First-principles data

Formula, Symmetry, System, Functional, Result, experimental value
GeSc4STe6, No. 164, -, HSE06 hybrid DFT, theoretical VBM–CBM gap 0.59 eV, -
2H-WSe2, -, -, optB88-vdW, V/N 21.4 Å³ per atom, volume = 20.15 Å³/atom (diffraction)
PbTiO3, No. 11, (100)-plane biaxial strain: +3%, DFT (PBEsol), elastic strain energy 6.386 meV per atom; mean in-plane stress (negative in compression) 2.235 GPa, -
MoPt2Cu, No. 123, -, EAM (force field), lowest Γ-point phonon frequency excluding acoustic modes (imaginary reported as negative) 71.84 1/cm, -